Simulation summary

monoclinic Na2In3Br5 (space group C2/m)
functional: HSE
theoretical VBM–CBM gap: 2.52 eV

CdBeSSe (space group Cm)
functional: HSE
theoretical VBM–CBM gap: 2.37 eV

ZnCd5Se2Te4 (space group P3m1)
functional: GGA-PBEsol
frequency of the lowest Γ-point optical mode (negative values denote imaginary frequencies): 19.49 cm^-1
isotropic average of the lattice thermal conductivity tensor at 300 K: 3.612 W m-1 K-1
in-plane (⊥ c) lattice thermal conductivity at 300 K: 3.868 W m-1 K-1
direction-averaged lattice contribution to the thermal conductivity at 300 K with every element isotopically pure: 3.666 W m-1 K-1

rutile NbO2 (space group P42/mnm), in the MoO2 lattice
functional: r²SCAN
frequency of the lowest Γ-point optical mode (negative values denote imaginary frequencies): 26.10 cm^-1

rhombohedral Cs2KInCl6 (space group R-3)
functional: BLYP
effective mass of electrons: 0.67 m_0

trigonal CsZnGaF6 (space group P312), in the CsZnAlF6 lattice
functional: DSH
theoretical VBM–CBM gap: 11.80 eV

Sc2Te3 (space group R-3c)
functional: GGA-PBEsol
cell volume per atom: 29.2 Å3/atom
experiment: Sc2Te3 (Fddd): volume 29.41 Å³/atom (298 K, diffraction)

orthorhombic Co4CuAgAl2 (space group Cmmm), (001) plane strained biaxially by +1.5%
functional: HISS
theoretical VBM–CBM gap: 0.00 eV